{"formula": "BiYO2I2", "sg": "P4mm", "case": "+2% isotropic strain within the (001) plane", "xc": "DD-PBE0", "calculated bandgap energy [eV]": 2.74}
{"formula": "CdRb2Br4", "sg": "I4/mmm", "xc": "hybrid DFT (HSE06)", "calculated E_g^dir [eV]": 3.884, "shear modulus (VRH average) [GPa]": 6.63, "isotropic Young's modulus in the Voigt–Reuss–Hill (VRH) scheme [GPa]": 17.49, "single-crystal elastic constant C11 [GPa]": 30.35, "single-crystal elastic constant C12 [GPa]": 5.99, "single-crystal elastic constant C13 [GPa]": 10.74}
{"formula": "AlScCu2Se4", "sg": "I-42m", "case": "+1.5% isotropic strain within the (001) plane", "xc": "DFT (PBEsol)", "E_strain [meV atom⁻¹]": 2.108, "average of the two in-plane principal stresses (tension taken as positive) [GPa]": 1.005}
{"formula": "Tl2H2I3Br", "sg": "Fmm2", "case": "+1% isotropic strain within the (001) plane", "xc": "hybrid DFT (HSE06)", "a [Å]": 8.672, "lattice parameter b [Å]": 11.41, "c-axis lattice parameter [Å]": 11.26, "mass density [g/cm³]": 5.194, "avg. NN distance r_NN [Å]": 2.255, "shortest H–neighbor distance in the first coordination shell [Å]": 1.522}
{"formula": "NbAg2Au2", "sg": "Cm", "xc": "PET-OMat-S (machine-learned potential)", "v_t (polycrystal) [km/s]": 1.538, "Debye temperature from elastic constants [K]": 198.3}
{"formula": "AlZrC2", "sg": "P4/mmm", "xc": "SevenNet-0 (machine-learned potential)", "formation energy from the elements [eV per atom]": -0.03}
{"formula": "Zn2CdSSe2", "sg": "Cm", "xc": "Stillinger-Weber (force field)", "remark": "without LO-TO splitting", "highest-frequency Γ mode without LO–TO splitting [cm^-1]": 432}
{"formula": "titanium trisulfide", "sg": "Cmcm", "case": "+0.75% isotropic strain within the (010) plane", "xc": "HSEsol", "calculated bandgap energy [eV]": 0.97, "experiment": "unstrained TiS3 (P21/m): band gap = 0.9 eV (77 K, photocurrent spectroscopy)"}
{"formula": "Sc2N", "sg": "P-3m1", "xc": "AM05", "single-crystal elastic constant C13 [GPa]": 30.89, "single-crystal elastic constant C33 [GPa]": 191.4, "single-crystal elastic constant C44 [GPa]": 4.56, "isotropic Poisson ratio (VRH)": 0.357}
{"formula": "Cu3Au-type Ir3Ti", "xc": "DFT (PBEsol)", "density of states N(E) averaged over approximately E_F ± 0.2 eV [states/eV per atom]": 0.666, "mean magnitude of the group velocity on the Fermi surface [10⁵ m/s]": 4.910, "direction-averaged ω_p [eV]": 6.141, "orientation-averaged ρλ product [10⁻¹⁶ Ω m²]": 7.575}
{"formula": "MoTaCN", "sg": "R3m", "xc": "DFT (PBEsol)", "mean atomic volume [Å^3/atom]": 10.6}
{"formula": "HgMgTe2", "sg": "R3m", "xc": "hybrid DFT (HSE06)", "calculated E_g^dir [eV]": 0.995}
{"formula": "Cu2AgPS4", "sg": "Pmn2_1", "case": "+0.8% [010] uniaxial strain", "xc": "DFT (r2SCAN)", "lowest optical phonon frequency at Γ (imaginary shown as negative) [cm^-1]": 39.57, "relative permittivity ε_r (electronic contribution, averaged over directions)": 7.824, "direction-averaged n(0)": 2.797}
{"formula": "PbAg2SrS4", "sg": "I-42m", "case": "+1.5% [100] uniaxial strain", "xc": "PET-MAD-S 1.6 (machine-learned potential)", "remark": "without LO-TO splitting", "highest-frequency Γ mode without LO–TO splitting [cm^-1]": 309}
{"formula": "SnCl3Br", "sg": "Pmn2_1", "case": "at 3 GPa", "xc": "revM11", "calculated E_g^dir [eV]": 9.300}
{"formula": "SiBiS3", "sg": "P-31m", "xc": "r2SCAN+D3(BJ)", "formation energy from the elements [eV per atom]": -0.62}